First-principles data

Calculations on Sc2GaN3 [I4/mmm, #139] with GW (G₀W₀@PBE) yield a theoretical minimum direct band gap of 1.561 eV.
Calculations on SnSi2 [I4/mmm, #139] (-1.5% biaxial strain in the (110) plane) with DFT-PBEsol yield a cell volume per atom of 18.3 A^3/atom.
Calculations on ZrSn3S8 [R-3m] (-3% uniaxial strain along [0001]) with DFT-PBE yield a hole eff. mass (directional harmonic avg.) of 0.441 m_0, a strain energy of 4.999 meV/atom and a stress along the uniaxial loading direction (positive for tension) of -2.101 GPa.
With DFT (LDA), we obtain for Zr4AlInN2 [P-6m2, #187] a density of states within about 0.2 eV of the Fermi energy of 0.368 states/eV per atom.
With DFT-r2SCAN, we obtain for Al2AsSb [P-4m2] (-2% uniaxial strain along [100]) a hole eff. mass (directional harmonic avg.) of 0.226 m_0, a strain energy of 3.358 meV/atom and a stress along the uniaxial loading direction (positive for tension) of -2.076 GPa.
With DFT-PBEsol, we obtain for Rb2Ni3S4 [Fmmm, #69] (-1.5% uniaxial strain along [010]) a min. optical phonon freq. at Γ (imag. as negative) of 69.59 cm^-1.
Calculations on Hf3Zr2N5 [R-3m, #166] (at 12 GPa) with DFT-r2SCAN yield a cell volume per atom of 11.3 A^3/atom.
Calculations on Sc3Y2N5 [I4/mmm, #139] with PET-OMAD-S (machine-learned potential) yield a K_0 of 179 GPa.
With DFT-PBEsol, we obtain for MnCo3 [P4/mmm, #123] a magnetization M of 2.03 μB/atom. In the lab, Co0.75Mn0.25 (alloy, Fm-3m) shows a saturation moment per atom of 0.5 μB (magnetisation).
Calculations on Ga3Al3NAs5 [Pmm2] (+0.8% biaxial strain in the (001) plane) with DFT-PBE yield a cell volume per atom of 21.5 A^3/atom.
With DFT-PBEsol, we obtain for Er (erbium) [Fm-3m, #225] an a-axis lattice constant of 4.949 Å, a ρ of 9.164 g cm⁻³ and an average distance from each atom to its closest neighbor of 3.500 Å. Experiment gives Er (hexagonal, P63/mmc) a density of 9.07 g/cm³ (single crystal, 298 K).
With GLLB-SC, we obtain for Ca2OF2 [Cmmm, #65] (at 4.5 GPa) (remark: doubtful) a hole eff. mass (directional harmonic avg.) of 2.753 m_0.